AM05 predicts that orthorhombic O₄ScTa (space group Cmc2₁, no. 36) (external pressure of 10 GPa) has a theoretical Eg^dir of 3.907 eV.
mBJ predicts that InAlSe3 (space group R-3) has an effective mass of electrons of 0.10 m_e.
HSE predicts that cubic I₄Si (space group P4̄3m, no. 215) has a theoretical E_gap of 2.80 eV.
GGA-PBE predicts that monoclinic GeO₄Zr (space group P2₁/m, no. 11) (remark: doubtful) has a harmonic average of the effective mass of holes over crystal directions of 2.938 m_e.
DFT-LDA predicts that monoclinic MoO₅Re (space group Cc, no. 9) (external pressure of 8 GPa) has a theoretical E_gap of 0.00 eV.
GGA-PBE gives orthorhombic ordered Mg₀.₇₅Zn₀.₂₅O (space group Cmmm, no. 65) (-1.6% strain applied along the [010] axis) an a-axis length of 6.068 Å, a cell length b of 8.402 Å, a c of 3.038 Å, a density ρ of 4.338 g cm⁻³, a nearest-neighbor distance averaged over all atoms of 2.096 Å and a distance from zinc to the closest atom in its first coordination shell of 2.118 Å.
As measured, unstrained O7Ru2Sr3 (I4/mmm) has a volume of 12.96 Å³/atom (diffraction). SevenNet-l3i5 (machine-learned potential) gives Ruddlesden–Popper O₇Ru₂Sr₃ (space group I4/mmm, no. 139) (-1.5% strain applied along the [110] axis) an atomic volume of 13.5 A^3/atom.
GGA-PBEsol predicts that tetragonal O₄SbSc (space group P4̄m2, no. 115) has a lowest optical phonon frequency at Γ (imaginary shown as negative) of -141.5 cm⁻¹.
RPBE+D3 gives tetragonal ordered Mg₀.₅Hg₀.₅I₂ (space group P4̄m2, no. 115) (+1.5% (001) biaxial strain) a strain energy of 1.107 meV per atom and an avg. in-plane stress (+ = tension) of 0.285 GPa.
Experimentally, O2Si (P3221) has a shear modulus of 45 GPa (quartz), a Young's modulus of 76 GPa (quartz, single crystal, whisker, along whisker axis), a C11 of 86.83 GPa (α-quartz), a C12 of 6.7 GPa (α-quartz, single crystal, approximately constant field) and a C13 of 11.93 GPa (α-quartz). r²SCAN gives quartz (O₂Si) (space group P3₂21, no. 154) an arithmetic mean of the Voigt and Reuss shear moduli of 43.80 GPa, a Hill Young's modulus EH of 94.92 GPa, a C11 of 85.79 GPa, a C12 of 8.86 GPa and a C13 of 12.12 GPa.
r²SCAN gives Na2CrSiO5 (space group Pmmn) a net magnetization of 0.22 μB per atom.
GGA-PBEsol predicts that orthorhombic ordered WGe₀.₅Si₁.₅ (space group Aem2, no. 39) has a density of states within about 0.4 eV of the Fermi energy of 0.149 states/eV per atom.
GGA-PBEsol predicts that tetragonal NaO₂SV (space group P4/mmm, no. 123) (lattice fixed to that of NaTaO₂S) (remark: without LO-TO splitting) has a maximum zone-center phonon frequency (no LO-TO splitting) of 408 cm⁻¹.
As measured, BN (P-6m2) has an optical gap of 6.04 eV (deep-UV cryogenic micro-photoluminescence of the exciton). HSE06@PBE gives hexagonal BN (space group P6̄m2, no. 187) a theoretical E_gap of 5.63 eV.
AM05 predicts that cubic In₄N₃P (space group P4̄3m, no. 215) has an E_form of 0.03 eV atom⁻¹.
PET-OMat-S (machine-learned potential) gives Ga2AlN3 (space group P63mc) an E_form of -0.83 eV atom⁻¹.
GGA-PBEsol gives tetragonal Ni₂Si₂Y (space group I4/mmm, no. 139) a density of states within about 0.2 eV of the Fermi energy of 0.610 states/eV per atom, a polarization-averaged intraband plasma energy of 5.072 eV, an intraband plasma energy for polarisation parallel to the basal plane of 4.555 eV, a Drude plasma energy ħω_p along the c axis of 5.974 eV, a direction-averaged resistivity scaling figure of merit (ρ0λ) of 9.675 10⁻¹⁶ Ω m² and a ρ0λ within the basal plane of 11.27 10⁻¹⁶ Ω m².
GGA-PBEsol gives orthorhombic ordered Sn₀.₅Ge₀.₅N (space group Ima2, no. 46) (-0.75% (001) biaxial strain) an atomic volume of 13.6 A^3/atom.
MACE-MPA-0 (machine-learned potential) gives rhombohedral Ca₃CdIn₃Pb (space group R3̄m, no. 166) an arithmetic mean of the Voigt and Reuss shear moduli of 11.45 GPa, a Hill Young's modulus EH of 30.30 GPa, a C11 of 40.74 GPa, a C12 of 18.85 GPa, a C13 of 21.40 GPa and a C33 of 56.00 GPa.
PET-OMAD-S (machine-learned potential) predicts that cubic O₃W (space group Pm3̄m, no. 221) (-1% (001) biaxial strain) has a strain energy of 5.798 meV per atom and an avg. in-plane stress (+ = tension) of -6.932 GPa.
AM05 gives trigonal ordered Hg₀.₃₇₅Zn₀.₆₂₅S (space group P3m1, no. 156) (+1% (0001) biaxial strain) an atomic volume of 22.2 A^3/atom.
r²SCAN predicts that tetragonal ordered Zr₀.₅Hf₀.₅O₂ (space group P4̄m2, no. 115) (external pressure of 9 GPa) (remark: doubtful) has a harmonic average of the effective mass of holes over crystal directions of 1.134 m_e.
SevenNet-0+D3(BJ) (machine-learned potential) gives monoclinic HfS₇SeSn₃ (space group Pm, no. 6) (-1% strain applied along the [100] axis) a strain energy of 0.600 meV per atom and a σ_uniaxial (tensile > 0) of -0.858 GPa.
PW91 gives trigonal C₄Si₂TaTi₅ (space group P3̄m1, no. 164) a density of states within about 0.4 eV of the Fermi energy of 0.303 states/eV per atom.